Simulation summary

compound  space group  system  experimental value  theory  remark  result
Rb2NaLiTe2  P-4m2  -  -  GGA-PBEsol  -  formation enthalpy -1.01 eV per atom
Al5As3Bi2  R3m  -  -  vdW-DF3-opt2  -  computed bandgap energy 0.00 eV
BaMgSbF  P4/nmm  -  -  r²SCAN  -  mean atomic volume 26.1 Å3/atom
zincblende LiI  -  -  LiI (Fm-3m): band gap 5.9 eV  PBEsol+SOC  -  computed bandgap energy 3.96 eV
TiRuCuSn  I-4m2  lattice parameters set to TiRuIrSn values  -  GGA-PBEsol  -  mean nearest-neighbour distance 2.728 angstrom; average distance from the Cu site to its 12 nearest neighbors 2.808 angstrom
BaSrFe4P2As2  Amm2  -  -  PET-OMat-S (machine-learned potential)  -  Voigt–Reuss–Hill shear modulus 44.86 GPa; isotropic Young's modulus in the Voigt–Reuss–Hill (VRH) scheme 112.3 GPa; highest phonon frequency at q = 0 for the cell used in the calculation 396.8 1/cm; excess enthalpy over a mechanical mixture of I4mm SrFe2PAs and I4mm BaFe2PAs 9.417 meV atom⁻¹; Voigt-Reuss-Hill Poisson ratio ν_VRH 0.252; longitudinal sound speed in the polycrystalline material 4.750 km s⁻¹
Mg2Hg2ZnTe5  R3m  -  -  r²SCAN  -  hole effective mass mh* harmonically averaged over directions 0.176 mₑ
chalcopyrite LiGaSe2  -  -  -  GGA-PBEsol  -  static εr 8.7
MgHgTe2  Pmn21  -  -  r²SCAN  -  electron band mass 0.09 mₑ
GeInSbSe  P3m1  -  -  rev-vdW-DF2  -  bulk modulus B 29 GPa
Al3In2P4Sb  P1  -  -  r²SCAN  -  formation enthalpy -0.50 eV per atom
MgSiO3  R32  -  MgSiO3 (Pbca): volume 10.42 Å³/atom (diffraction)  r²SCAN  -  mean atomic volume 8.6 Å3/atom
β-GaSe  P63/mmc  uniaxial strain ε = -1.5% along [1-100]  -  HSE06+D3  -  lowest optical phonon frequency at Γ (imaginary shown as negative) 11.68 1/cm
Ca3MoO6  C2/m  -  -  HSE  -  mean atomic volume 13.1 Å3/atom
InGa2AlSb4  Amm2  -2% biaxial strain in the (100) plane  -  r²SCAN  -  energy relative to the unstrained structure 8.422 meV atom⁻¹; ⟨σ∥⟩ (tension positive) -2.239 GPa
TiW2NbC2  Pm  -  -  r²SCAN  -  mass density 11.45 g/cm^3; mean nearest-neighbour distance 2.111 angstrom; lattice parameter along the a axis 4.774 angstrom; unit-cell edge length b 3.063 angstrom; c lattice constant 5.280 angstrom; interaxial angle β in the conventional cell 90.16 degrees
Ru4GeSi3  R3  under 8 GPa pressure  -  HSE  -  computed bandgap energy 0.71 eV
CsHTe  P21/m  -  -  r2SCAN+D3(BJ)-ATM  -  static εr 5.5
Mg6NbV2Pb3  C2/m  lattice parameters set to Mg6Ti2NbPb3 values  -  GGA-PBEsol  -  magnetic moment 0.39 μ_B/atom
Re5Ga  Cmmm  (100) biaxial strain, ε = -1.5%  -  GGA-PBEsol  -  mean atomic volume 14.3 Å3/atom
ZrPdPt7  Fmm2  -  -  DFT-LDA  doubtful: it includes the strain energy of another functional's geometry  formation enthalpy -0.51 eV per atom
LaPtSn  P-6m2  -  -  HSEsol  -  near-Fermi-level density of states (DOS, window half-width ≈ 0.2 eV) 0.327 states/eV per atom; average electron speed at the Fermi level 6.097 10⁵ m/s
Al2PSb  Pmc21  -  -  r2SCAN+D3(BJ)-ATM  -  computed bandgap energy 1.19 eV
Ba2Ca2GaSn  P-1  -  -  GGA-PBEsol  -  near-Fermi-level density of states (DOS, window half-width ≈ 0.4 eV) 0.766 states/eV per atom; Voigt–Reuss–Hill shear modulus 12.30 GPa; isotropic Young's modulus in the Voigt–Reuss–Hill (VRH) scheme 31.03 GPa; highest phonon frequency at q = 0 for the cell used in the calculation 173.3 1/cm; excess enthalpy over a mechanical mixture of C2/m BaCaGa and C2/m BaCaSn -5.937 meV atom⁻¹; Voigt-Reuss-Hill Poisson ratio ν_VRH 0.262
Ag4HF3  Pm-3m  -  -  GGA-PBEsol  without LO-TO splitting  highest-frequency Γ mode without LO–TO splitting 274 1/cm
RaSnCl3F3  P1  -  -  HSEsol  -  computed bandgap energy 4.90 eV
TaMnRh2  P4/mmm  -  -  BEEF-vdW  doubtful  mean atomic volume 15.0 Å3/atom
ScHfTaO6  P42nm  uniaxial strain ε = +4.5% along [100]  -  GW (G0W0 from r2SCAN)  -  computed bandgap energy 5.11 eV
Nb3B4  Immm  -  volume 10.97 Å³/atom (diffraction)  SevenNet-l3i5 (machine-learned potential)  -  mean atomic volume 10.6 Å3/atom
Co2AlSi  P4/mmm  -  -  DFT-LDA  doubtful: it includes the strain energy of another functional's geometry  excess enthalpy over a mechanical mixture of Pm-3m CoSi and Pm-3m CoAl -63.48 meV atom⁻¹
CdZn4S5  R3m  +5.4% shear strain between [0001] and [11-20]  -  PET-OMat-S (machine-learned potential)  -  energy relative to the unstrained structure 4.784 meV atom⁻¹; shear stress τ 1.304 GPa
In3AlO6  R-3  -  -  r2SCAN+D3(BJ)  -  formation enthalpy -2.23 eV per atom